{"compound": "CsGeB3O7", "space_group": "Pna21", "experimental value": "volume 13.69 Å³/atom (293 K, diffraction)", "method": "rev-vdW-DF2", "average volume per atom [Å^3/atom]": 14}
{"compound": "C15 NbCr2", "space_group": "Fd-3m", "experimental value": "formation enthalpy -5 kcal/mol, or -0.0723 eV/atom (298 K)", "method": "r²SCAN", "formation energy [eV atom⁻¹]": 0.2}
{"compound": "delafossite LaCuO2", "experimental value": "volume 18.10 Å³/atom (diffraction)", "method": "HSE", "average volume per atom [Å^3/atom]": 18}
{"compound": "CsCl-type ScRh", "experimental value": "a = 3.206 Å (experimental lattice constant quoted from earlier work)", "method": "rev-vdW-DF2", "a-axis lattice constant [angstrom]": 3.204}
{"compound": "szomolnokite (FeSO4·H2O)", "space_group": "C2/c", "experimental value": "volume 10.12 Å³/atom (298 K, diffraction)", "method": "optB88-vdW", "average volume per atom [Å^3/atom]": 10}
{"compound": "Heusler Ni2HfAl", "space_group": "Fm-3m", "experimental value": "formation enthalpy -232.8 kJ/mol (high-temperature direct synthesis calorimetry)", "method": "PBE0", "formation energy [eV atom⁻¹]": -0.6}
{"compound": "Li(H2SeO3)(HSeO3)", "space_group": "Pc", "method": "BLYP", "remark": "it relaxed far from the starting structure", "a-axis lattice constant [angstrom]": 5.644, "lattice parameter b [angstrom]": 9.352, "unit-cell edge length c [angstrom]": 7.336, "unit-cell angle β [degrees]": 123.25}
{"compound": "ZrCl3", "space_group": "P63/mcm", "experimental value": "a = 6.36 Å (β-TiCl3 type, X-ray diffraction)", "method": "GGA-PBEsol", "a-axis lattice constant [angstrom]": 6.724, "unit-cell edge length c [angstrom]": 6.003}
{"compound": "BiNbO4", "space_group": "Pnna", "experimental value": "BiNbO4 (P-1): optical gap 3.36 eV (at an unstated temperature, by diffuse reflectance, on a polycrystal)", "method": "GGA-PBEsol", "calculated minimum direct energy gap [eV]": 3.05}
{"compound": "beta-Na2S2", "space_group": "P63/mmc", "experimental value": "Na2S2 (R-3m): volume 26.23 Å³/atom (diffraction)", "method": "SCAN", "average volume per atom [Å^3/atom]": 22}
{"compound": "La3Si2", "space_group": "P4/mbm", "experimental value": "a = 7.87, c = 4.5 Å", "method": "rev-vdW-DF2", "a-axis lattice constant [angstrom]": 7.883, "unit-cell edge length c [angstrom]": 4.406}
{"compound": "YbAs", "space_group": "Fm-3m", "experimental value": "band gap 0 eV (a metal, no gap)", "method": "r²SCAN, corrected for spin-orbit coupling", "calculated bandgap energy [eV]": 0.0}
{"compound": "PtPb", "space_group": "P63/mmc", "experimental value": "a = 4.26, c = 5.47 Å (powder X-ray diffraction)", "method": "rev-vdW-DF2", "a-axis lattice constant [angstrom]": 4.349, "unit-cell edge length c [angstrom]": 5.532}
{"compound": "C14 TiMn2", "method": "r²SCAN", "atomization energy per atom [eV atom⁻¹]": 3.85}
{"compound": "Tl3AsSe3", "space_group": "R3m", "method": "PBE0", "bulk modulus K [GPa]": 14}
{"compound": "MnPt", "space_group": "P4/mmm", "experimental value": "a = 2.726, c = 3.712 Å (diffraction)", "method": "revPBE+D3", "a-axis lattice constant [angstrom]": 2.765, "unit-cell edge length c [angstrom]": 3.670}
{"compound": "L21 Co2TiSi", "method": "HSEsol", "average volume per atom [Å^3/atom]": 11}
{"compound": "scheelite-type BaMoO4", "space_group": "I41/a", "experimental value": "bulk modulus 56 GPa (scheelite, high-pressure synchrotron powder X-ray diffraction)", "method": "rVV10, under hydrostatic pressure", "bulk modulus K [GPa]": 66}
{"compound": "hexagonal ReB2", "experimental value": "shear modulus 276 GPa (polycrystal, 300 K, resonant ultrasound spectroscopy), Young's modulus 642 GPa (polycrystal, 300 K, resonant ultrasound spectroscopy), Poisson's ratio 0.21 (hexagonal ReB2 type, 295 K, resonant ultrasound spectroscopy), C11 674 GPa (hexagonal ReB2 type, 295 K, resonant ultrasound spectroscopy), C12 192 GPa (hexagonal ReB2 type, 295 K, resonant ultrasound spectroscopy), C13 185 GPa (295 K, resonant ultrasound spectroscopy)", "method": "DFT-LDA", "polycrystalline shear modulus G [GPa]": 294, "Young's modulus of a randomly oriented polycrystal [GPa]": 696, "ν_iso": 0.186, "elastic constant C11 [GPa]": 686, "elastic constant C12 [GPa]": 177, "elastic constant C13 [GPa]": 140}
{"compound": "V2AlC MAX phase", "space_group": "P63/mmc", "experimental value": "shear modulus 116 GPa, Young's modulus 283 GPa (211 MAX phase), Poisson's ratio 0.2 (211 MAX phase)", "method": "AM05", "polycrystalline shear modulus G [GPa]": 143, "Young's modulus of a randomly oriented polycrystal [GPa]": 341, "ν_iso": 0.192, "elastic constant C11 [GPa]": 364, "elastic constant C12 [GPa]": 78.9, "elastic constant C13 [GPa]": 108}
{"compound": "Cr3C2", "space_group": "Pnma", "method": "r²SCAN", "elastic constant C33 [GPa]": 411, "elastic constant C44 [GPa]": 206, "elastic constant C66 [GPa]": 219}
{"compound": "magnesite (MgCO3)", "space_group": "R-3c", "experimental value": "shear modulus 67.93 GPa (calcite type, 298 K, Hill average of single-crystal stiffnesses, ultrasonic pulse), Young's modulus 169.7 GPa (magnesite), Poisson's ratio 0.247 (magnesite), C11 259 GPa (magnesite, 298 K), C12 75.6 GPa (magnesite), C13 61 GPa (Brillouin scattering)", "method": "BLYP", "polycrystalline shear modulus G [GPa]": 60.1, "Young's modulus of a randomly oriented polycrystal [GPa]": 150, "ν_iso": 0.248, "elastic constant C11 [GPa]": 228, "elastic constant C12 [GPa]": 67.9, "elastic constant C13 [GPa]": 48.1}
{"compound": "helvite (Be3Mn4Si3O12S)", "method": "PBE+D3", "remark": "D3 may have made this false", "spin magnetic moment of Mn [Bohr magnetons]": 3.90}
{"compound": "rock-salt TiN", "space_group": "Fm-3m", "experimental value": "C44 163 GPa (cubic)", "method": "vdW-DF2", "elastic constant C33 [GPa]": 493, "elastic constant C44 [GPa]": 152, "elastic constant C66 [GPa]": 152}